First-principles data

Hf5S8 (R-3m) by DFT-HSE06 -> theoretical E_gap 0.00 eV
CsFeSe2O7 (R32) by DFT-HSE06 -> theoretical E_gap 3.64 eV
monoclinic samarium oxymolybdate by DFT-HSE06 (remark: 4f levels left out) -> theoretical E_gap 3.44 eV
Ga4IrRhSr2 (Amm2) by DFT-r2SCAN -> theoretical E_gap 0.00 eV
CePbKCl6 (P-31c) by DFT-HSE06 -> theoretical E_gap 4.86 eV
Al2AgRbCl8 (P-3) by r²SCAN+rVV10 -> theoretical E_gap 4.32 eV
Ca2NiPd3As4 (P-4m2) by DFT-HSE06 -> theoretical E_gap 0.00 eV
Pt8In2P (P4/mmm) by DFT-r2SCAN -> theoretical E_gap 0.00 eV
Ni2Zr2Sc (P4/mbm) by DFT-r2SCAN -> theoretical E_gap 0.00 eV
Sr2GeF8 (C2/m) by DFT-HSE06 -> theoretical E_gap 7.71 eV
GaZnSc (P63/mmc) by DFT-r2SCAN -> theoretical E_gap 0.00 eV
InCuSeS (I212121) by DFT-HSE06 -> theoretical E_gap 0.98 eV; vs experimental value: InCuSeS (alloy, I-42d): band gap = 1.2 eV
CsKCaI4 (I4mm) by DFT-HSE06 -> theoretical E_gap 4.64 eV
SnH3SBr3 (Pmc21) by r²SCAN+rVV10 -> theoretical E_gap 1.09 eV
HfTiN2 (P4/mmm) by DFT-HSE06 -> theoretical E_gap 0.00 eV
InTlK2Se4 (I-4) by DFT-HSE06 -> theoretical E_gap 1.68 eV
ordered InSe0.75S0.25 (Pmn21) by DFT-HSE06 -> theoretical E_gap 1.21 eV
KInCl3 (P-3) by DFT-HSE06 -> theoretical E_gap 3.95 eV
C17H11N3 (P-1) by DFT-HSE06 -> theoretical E_gap 2.99 eV
Sn2NaCsI6 (R3) by r²SCAN+rVV10 -> theoretical E_gap 1.29 eV
PdMn3N antiperovskite by DFT-r2SCAN -> theoretical E_gap 0.00 eV
Ga3AuSc3 (Imm2) by DFT-r2SCAN -> theoretical E_gap 0.00 eV
PtY8P3Te4 (R-3m) by r²SCAN+rVV10 -> theoretical E_gap 0.00 eV
SnZn2SiN4 (I-4) by GW (G0W0 from r²SCAN) -> theoretical E_gap 2.96 eV